crystal, space group, system, method, remark, result, experiment
rhombohedral Hf5C4O, R-3m, -, DFT-r2SCAN, -, V/N 12.4 Å^3/atom, -
hexagonal MoTaS4, P-6m2, "-1.5% uniaxial strain along [0001], other dimensions held", DFT (LDA), -, N(E) within ~0.2 eV of E_F 0.412 states/eV per atom; total energy per atom referenced to zero strain 1.109 meV per atom; stress along the uniaxial loading direction (positive for tension) -1.410 GPa, -
hexagonal Mo3AlC2, P63/mmc, -, DFT-r2SCAN, -, C33 375.5 GPa; C44 115.4 GPa; Hill-averaged Poisson ratio 0.291; v_L (polycrystal) 7.022 km s⁻¹; v_t (polycrystal) 3.814 km s⁻¹; Θ_D (elastic) 546.9 K, -
orthorhombic Zr8Co3Cu, C222, "+1% biaxial strain in the (010) plane, other dimensions held", DFT-r2SCAN, -, "N(E) within ~0.4 eV of E_F 1.158 states/eV per atom; total energy per atom referenced to zero strain 2.690 meV per atom; average in-plane normal stress (+ tensile, − compressive) 2.245 GPa", -
tetragonal BaMn2Ge2, I4/mmm, spins alternating (110) planes, rVV10, -, N(E) within ~0.4 eV of E_F 1.075 states/eV per atom; max. atomic spin moment m_s 2.401 Bohr magnetons, "BaMn2Ge2 (I4/mmm): ordered moment 3.66 μB (for Mn, 2 K, neutron powder diffraction)"
rhombohedral CeNF, R-3m, -, DFT-PBEsol, -, V/N 14.1 Å^3/atom, -
hexagonal LuBr3, P63/m, -, DFT (LDA), doubtful, hole effective mass m_h* harmonically averaged over directions 0.617 mₑ, -
ZrCo7, Fm-3m, -, DFT-r2SCAN, -, C44 130.8 GPa; max. atomic spin moment m_s 2.013 Bohr magnetons; Hill-averaged Poisson ratio 0.287; v_L (polycrystal) 5.740 km s⁻¹; v_t (polycrystal) 3.136 km s⁻¹; Θ_D (elastic) 453.6 K, -
Ti2RuNiP2, I-42d, -, DFT-HSE06, -, formation energy from the elements -1.00 eV per atom, -
cubic Ti2CoMg, F-43m, -, DFT-PBEsol, -, N(E) within ~0.2 eV of E_F 1.282 states/eV per atom; mean Fermi velocity ⟨v_F⟩ 1.785 10⁵ m/s; electron spin polarization in an energy window around E_F 71.39 %, -
hexagonal LaGa2, P6/mmm, "+2% uniaxial strain along [1-100], other dimensions held", DFT-r2SCAN, -, lowest zone-centre optic mode frequency (negative when imaginary) 56.51 cm^-1, -
hexagonal CrN, P63/mmc, -, rSCAN, -, N(E) within ~0.2 eV of E_F 0.663 states/eV per atom, -
Zn2AlNS2, Cmc21, -, DFT-HSE06, -, calculated minimum direct band gap 3.658 eV; hole effective mass m_h* harmonically averaged over directions 0.573 mₑ, -
orthorhombic CrBrI2, Cmcm, -, PBEsol+DMFT, not the ground state, max. long-lived d moment (PM state) 3.259 Bohr magnetons; maximum short-time (τ = 0) d-shell moment 3.447 Bohr magnetons, -
orthorhombic Zr2NiPd, Pmc21, -, MACE-MPA-0 (machine-learned potential), -, bulk elastic modulus 121 GPa, -
hexagonal MgAl2B6, P6/mmm, -, PET-OMAD-S (machine-learned potential), -, C44 41.34 GPa; Hill-averaged Poisson ratio 0.204, -
tetragonal BaCaSn2O6, P4/mmm, -, GW (G0W0@HSE06), -, calculated energy band gap 3.62 eV, -
In4AlPAs4, Cm, -, DFT-HSE06, -, calculated minimum direct band gap 0.959 eV, -
Li5HF4, R-3m, +1.5% biaxial strain in the (0001) plane, SG4, -, V/N 8.3 Å^3/atom, -
trigonal WMoO6, P3m1, -, DFT-PBEsol, -, calculated energy band gap 1.83 eV, -
orthorhombic RuPd4IrSi3, Amm2, -, DFT-HSE06, -, N(E) within ~0.2 eV of E_F 0.370 states/eV per atom, -
Mn4Pt2ZnCu, C222, -, BEEF-vdW, -, N(E) within ~0.2 eV of E_F 0.482 states/eV per atom; max. atomic spin moment m_s 3.540 Bohr magnetons, -
trigonal Fe5Ge, P-3m1, -0.5% biaxial strain in the (11-20) plane, DFT-PBEsol, -, V/N 11.1 Å^3/atom, -
rhombohedral Hf3VO8, R-3m, -, DFT-r2SCAN, -, net magnetization 0.08 μ_B/atom, -
rhombohedral Au3VSSe3, R3m, -, HSE12s, -, C13 24.13 GPa; C33 53.33 GPa; C44 17.73 GPa; Hill-averaged Poisson ratio 0.295; v_L (polycrystal) 2.771 km s⁻¹; v_t (polycrystal) 1.494 km s⁻¹, -
rhombohedral SrGeCl6, R-3m, -, SCAN, -, hole effective mass m_h* harmonically averaged over directions 2.304 mₑ, -
rhombohedral TiRhCoPb, R3m, on the lattice of TiRhCoSn, DFT-r2SCAN, -, max. atomic spin moment m_s 1.582 Bohr magnetons, -
monoclinic TiPtS4, P2/m, at 1.5 GPa, DFT-HSE06, -, calculated energy band gap 1.03 eV, -
orthorhombic Zr3NiGe2Si2, Pmm2, -, optB88-vdW, -, calculated energy band gap 0.00 eV, -
orthorhombic Cs2Cu2HfTe4, C222, -, DFT-HSE06, -, calculated minimum direct band gap 2.162 eV; median optical transition energy E_med 5.404 eV, -
tetragonal CoNi4, I4/m, -, DFT-r2SCAN, -, lowest zone-centre optic mode frequency (negative when imaginary) 201.8 cm^-1, -
tetragonal Cu2GaAlS4, I-4, -1.5% uniaxial strain along [110], DFT-PBEsol, -, calculated energy band gap 1.30 eV, -